Computed values

Q: What does r²SCANh give for Ac₂SeF₄ (space group P4mm, no. 99)?
A: The calculated band gap is 3.6 eV.

In the lab, WOF4 (C2/m) shows a volume of 14.86 Å³/atom (diffraction).
Task: estimate the r²SCAN+D4 result for WOF₄ (space group P1̄, no. 2).
Answer: mean atomic volume 14 A^3/atom

Task: estimate the HSE06 hybrid DFT result for CsLiPtSe3 (space group P63/mmc).
Answer: calculated band gap 1.0 eV

Task: estimate the r²SCAN+rVV10 result for HfBaS₃ (space group P6₃/mmc, no. 194).
Answer: mean atomic volume 25 A^3/atom

Task: estimate the r2SCAN meta-GGA result for Mn₂NiRaO₆ (space group Cmcm, no. 63) (remark: the magnetic order is undecided).
Answer: magnetization M 0.4 μB per atom

Task: estimate the GGA-PBE result for GaV₆P (space group Pm3̄, no. 200).
Answer: mean atomic volume 13 A^3/atom

Q: What does r²SCAN+U give for Cs₂NiPO₅H (space group Cc, no. 9)?
A: The density is 4.13 g/cc and the energy relative to competing phases is 53 meV/atom.

Task: estimate the GGA-PBE result for BeNbB (space group P6₃/mmc, no. 194).
Answer: formation energy from the elements -0.7 eV atom⁻¹

In experiments on FeBiO3 (R3c), the volume is 12.48 Å³/atom (diffraction).
Task: estimate the PBE+U result for FeBiO₃ (space group Pbam, no. 55).
Answer: mean atomic volume 14 A^3/atom

Task: estimate the GGA-PBE result for Pt₃Ta (space group Pm3̄m, no. 221).
Answer: density 19.90 g/cc, energy relative to competing phases 182 meV/atom, energy of cohesion 6.73 eV atom⁻¹ and density of states at the Fermi energy 1.40 per eV per atom

Q: What does HSE06 hybrid DFT give for Sn₄PbTe₅ (space group I4/mmm, no. 139)?
A: The calculated band gap is 0.3 eV.

Q: What does GGA-PBEsol give for ZrScN₂ (space group P4/mmm, no. 123) (remark: metallic, and in good metals electrons carry most of the heat)?
A: The κe at room temperature (Wiedemann–Franz, r2SCAN) is 68.00 W/m·K, the Debye-averaged speed of sound is 6.07 km/s, the max. P-wave velocity VP over all directions is 9.43 km/s, the minimum sound velocity over all directions is 5.23 km/s, the characteristic acoustic impedance of the polycrystalline material is 53.8 MRayl and the minimum lattice thermal conductivity at room temperature (Cahill model) is 1.53 W/m·K.

Q: What does r2SCAN meta-GGA give for BeOs₂Re₄B₂ (space group Pbcn, no. 60)?
A: The K0 is 373 GPa.

Q: What does r2SCAN meta-GGA give for SrCa2TeO6 (space group P-1)?
A: The mean atomic volume is 14 A^3/atom.

Q: What does r2SCAN meta-GGA give for BiCo₂Te (space group P6̄m2, no. 187)?
A: The magnetization M is 0.7 μB per atom.

Q: What does r²SCAN+rVV10 give for SnThLa₂Se₃ (space group Cc, no. 9)?
A: The mean atomic volume is 27 A^3/atom.

Q: What does r2SCAN meta-GGA give for V3O2 (space group P21/m)?
A: The mean atomic volume is 10 A^3/atom.

Q: What does the free ion's multiplets give for ZnEu₂Na₂O₅ (space group P3m1, no. 156)?
A: The μ_eff (free f ion, 300 K) is 3.1 μB.

Task: estimate the HSE06 hybrid DFT result for KCuTe (space group P63/mmc).
Answer: magnetization M 0.0 μB per atom

Q: What does r2SCAN meta-GGA give for LuCu2RhS4 (space group Pmc21)?
A: The density is 6.30 g/cc, the energy relative to competing phases is 86 meV/atom and the energy of cohesion is 4.62 eV atom⁻¹.

Q: What does r2SCAN meta-GGA give for NiCo₉H₂ (space group R3̄m, no. 166) (remark: the magnetic order is undecided)?
A: The highest magnetic moment on any atom is 1.98 μB, the saturation magnetic polarisation Js is 1.69 T, the Fermi-level spin polarization magnitude is 54 % and the energy of the lowest non-ferromagnetic order relative to the ferromagnetic state is 4 meV per magnetic atom.

As measured, TaBaO2N (alloy, Pm-3m) has a band gap of 1.87 eV (diffuse reflectance).
Task: estimate the GGA-PBE result for TaBaO₂N (space group Pmc2₁, no. 26).
Answer: calculated band gap 1.8 eV

Q: What does r²SCANh give for Rb2Sr2W2O9 (space group P-3m1)?
A: The calculated minimum direct band gap is 3.64 eV, the calculated band gap in the presence of spin-orbit coupling is 3.52 eV, the density is 6.49 g/cc and the energy relative to competing phases is 44 meV/atom.

Task: estimate the r2SCAN meta-GGA result for As6O5Cl8 (space group P1).
Answer: formation energy from the elements -1.0 eV atom⁻¹

Task: estimate the GGA-PBE result for Cr2Pd4Ge (space group I4/mmm).
Answer: mean atomic volume 16 A^3/atom

Task: estimate the GGA-PBE result for ordered Rb₀.₅Li₀.₅Cl (space group Cmcm, no. 63).
Answer: calculated band gap 5.2 eV

Q: What does r²SCAN+rVV10 give for Te₆BrCl₂ (space group Cm, no. 8)?
A: The mean atomic volume is 33 A^3/atom.

Q: What does r²SCAN+rVV10 give for CdNa₂S₂ (space group Pnma, no. 62)?
A: The mean atomic volume is 23 A^3/atom.

Task: estimate the r2SCAN meta-GGA result for TaW2GeC (space group Cmcm).
Answer: density 15.26 g/cc, energy relative to competing phases 232 meV/atom, energy of cohesion 7.12 eV atom⁻¹ and density of states at the Fermi energy 0.55 per eV per atom

Q: What does GGA-PBE give for ReOs3 (space group P63/mmc)?
A: The density is 21.81 g/cc, the energy relative to competing phases is -41 meV/atom, the energy of cohesion is 8.35 eV atom⁻¹ and the density of states at the Fermi energy is 0.61 per eV per atom.

Q: What does r2SCAN meta-GGA give for NiFe₂Cr (space group P4/mmm, no. 123)?
A: The mean atomic volume is 12 A^3/atom.

Task: estimate the rev-vdW-DF2 result for CuErS₂ (space group P3m1, no. 156).
Answer: formation energy from the elements -1.5 eV atom⁻¹